Computed values

According to r2SCAN meta-GGA, BaHgSn (Pnma, orthorhombic) has a cell volume per atom of 31.7 Å³ per atom. Measurements on BaHgSn (P63/mmc) find a volume of 33.17 Å³/atom (diffraction).
According to r2SCAN meta-GGA, Co2FeTiS4 (Cm, monoclinic) has a maximum local magnetic moment of 3.19 Bohr magnetons and a magnetization of 0.00 T.
At the r2SCAN meta-GGA level, tetragonal copper manganese arsenide shows a net spin moment of 0.00 Bohr magnetons per atom.
At the r²SCAN+rVV10 level, NaSrGdCl6 (P3, trigonal) shows a cell volume per atom of 23.2 Å³ per atom.
According to r²SCAN+U, FeAlNbO6 (P1, triclinic) has a net spin moment of 0.44 Bohr magnetons per atom.
At the r2SCAN meta-GGA level, TaVAl (Cmcm, orthorhombic) shows an enthalpy of formation of -0.25 eV/atom.
According to r²SCAN+U, Co3(BO3)2 (cobalt orthoborate) (C2, monoclinic) has a cell volume per atom of 10.2 Å³ per atom. When Co3(BO3)2 (Pnnm) is measured, the volume is 9.49 Å³/atom (diffraction).
According to r2SCAN meta-GGA, Mn2Ge3 (P-3m1, trigonal) has a bulk modulus of 64 GPa.
At the r2SCAN meta-GGA level, H2SO4 (sulfuric acid) (C2/c, monoclinic) shows a calculated min. direct gap of 7.26 eV.
According to r²SCAN+rVV10, Mg3Ge2O5(OH)4 (P31m) has a density ρ of 3.26 g/cm3, an energy relative to the most stable decomposition products of -9 meV atom⁻¹ and an E_coh of 4.75 eV/atom.
At the r2SCAN meta-GGA level, K2TcF6 (P-3m1) shows an enthalpy of formation of -2.86 eV/atom.
At the r²SCAN+rVV10 level, KInS2 (I-42d, tetragonal) shows a cell volume per atom of 27.9 Å³ per atom. In experiments on KInS2 (C2/c), the volume is 27.91 Å³/atom (diffraction).
At the r2SCAN meta-GGA level, YCu4Hg (F-43m, cubic) shows a cell volume per atom of 15.2 Å³ per atom.
At the HSE06 hybrid DFT level, MgZn2S3 (Cmc2_1, orthorhombic) shows a calculated electronic band gap of 3.83 eV.
According to r2SCAN meta-GGA, UOS (P4/nmm) has an enthalpy of formation of -2.80 eV/atom.
At the r2SCAN meta-GGA level, RbYF4 (P2_1/c, monoclinic) shows a calculated min. direct gap of 7.82 eV.
At the r2SCAN meta-GGA level, La2NiAlI (P-6m2, hexagonal) shows a density ρ of 5.71 g/cm3 and an E_coh of 4.37 eV/atom.
At the r²SCAN+rVV10 level, FeCl3 (iron(III) chloride) (C2/m, monoclinic) shows a cell volume per atom of 23.1 Å³ per atom. When FeCl3 (R-3) is measured, the volume is 23.04 Å³/atom (diffraction).
According to r2SCAN meta-GGA, KUN2 (R-3m, rhombohedral) has an enthalpy of formation of -1.24 eV/atom.
According to r²SCAN+U, CuCrO2 (cuprous chromite) (P6_3/mmc, hexagonal) has a calculated electronic band gap of 2.05 eV. As measured, CuCrO2 (R-3m) has a band gap of 3.2 eV.
At the r2SCAN meta-GGA level, TaNi3 (I4/mmm, tetragonal) shows a cell volume per atom of 12.0 Å³ per atom. When TaNi3 (Pmmn) is measured, the volume is 12.22 Å³/atom (diffraction).
At the r2SCAN meta-GGA level, CrFe2Ni (P4/mmm, tetragonal) shows an enthalpy of formation of 0.02 eV/atom.
According to r2SCAN meta-GGA, MnO2 (manganese dioxide) (Pa-3, cubic) has a density ρ of 5.67 g/cm3, an energy relative to the most stable decomposition products of 171 meV atom⁻¹ and an E_coh of 4.81 eV/atom. In the lab, MnO2 (phase not stated) shows a cohesive energy of 4.4881 eV per atom (298.15 K, atomisation enthalpy at 298 K). In the lab, MnO2 (pyrolusite, P42/mnm) shows a density of 5.06 g/cm³ (from specific gravity).
At the r2SCAN meta-GGA level, WOs2B (Pnma) shows a net spin moment of 0.00 Bohr magnetons per atom.